Calculated properties

| compound | space group | expt. | functional | calculated energy gap [eV] |
|---|---|---|---|---|
| Cu2HgSiTeS3 | Cm | - | r2SCAN+rVV10 | 0.5 |
| Ag3SnTe3 | P21/c | - | r2SCAN+rVV10 | 0.5 |
| BaSiO3 | P-1 | - | HSE | 5.9 |
| Föppl-structure Li2O2 | - | optical gap = 3.0 eV (powder, 295 K, UV/Vis diffuse reflectance) | HSE | 4.4 |
| Ta2SbO6F | Imma | - | DD-r2SCANH with spin-orbit coupling | 3.8 |
| Ba2Zr7O16 (barium zirconium oxide) | R-3 | - | an optimally tuned hybrid with spin-orbit coupling | 6.0 |
| Na2HgGeTe4 | I-4 | - | r²SCAN | 1.3 |
| CdAlSbS | Cc | - | DD-RSH-CAM with spin-orbit coupling | 1.8 |
| Pb2Ga2S5 | Pbca | - | r2SCAN+rVV10 | 2.2 |
| monoclinic GaAlO3 | C2/m | GaAlO3 (alloy, R-3c): band gap = 6.45 eV (film, XPS energy-loss onset) | G0W0 with spin-orbit coupling | 6.2 |
| AlAsO3 | R-3 | - | PBE0 | 6.3 |
| tetragonal Zn2TiO4 | - | Zn2TiO4 (cubic inverse spinel, Fd-3m): optical gap = 3.56 eV (direct Tauc plot, phase assigned within multiphase powder, diffuse reflectance Tauc plot) | HSE | 4.2 |
| LiZn3GaS5 (lithium zinc gallium sulfide) | P1 | - | DD-RSH-CAM with spin-orbit coupling | 4.5 |
| Te2O5 | P21 | - | DD-r2SCANH with spin-orbit coupling | 4.0 |
| PbAl2O4 (lead aluminum oxide) | Ama2 | - | HSE | 5.3 |
| Ti4WN4 (titanium tungsten nitride) | I4/m | - | r²SCAN | 0.0 |
| Cs2Sn2O3 | Pnma | - | r2SCAN+rVV10 | 2.8 |
| KYTe2 (potassium yttrium telluride) | R-3m | - | HSE | 2.0 |
| Ba3Sc4O9 | R-3m | - | r2SCAN+rVV10 | 4.0 |
| Ag2CdSnSe2S2 | C2 | - | HSE06+D3 | 1.1 |
| MgGaF5 (magnesium gallium fluoride) | C2221 | - | r²SCAN | 6.8 |
| ordered Sr0.8Ca0.2O | I4/m | - | HSE | 4.9 |
| AgMgGaTe3 | Cc | - | r²SCAN | 1.2 |
| Cu2CdSnSeS3 | Cm | - | HSE | 1.0 |
| Cd3ZnS4 | I-42m | - | DD-RSH-CAM with spin-orbit coupling | 2.9 |
| La6WO12 (lanthanum tungsten oxide) | R-3 | - | r2SCAN+rVV10 | 3.5 |
| MgZn3Se4 | I-42m | - | HSEsol | 2.6 |
| NaLuTe2 (sodium lutetium telluride) | R-3m | - | HSE | 1.9 |
| Al2WO6 (aluminum tungsten oxide) | P42/mnm | - | DD-RSH-CAM with spin-orbit coupling | 4.2 |
| bixbyite In2O3 | Ia-3 | band gap = 2.95 eV (ceramic, diffuse reflectance) | r2SCANh | 2.5 |
| In2BiSe (indium bismuth selenide) | I41/amd | - | r2SCAN+rVV10 | 0.0 |
| SiAsS | P-1 | - | HSE | 1.9 |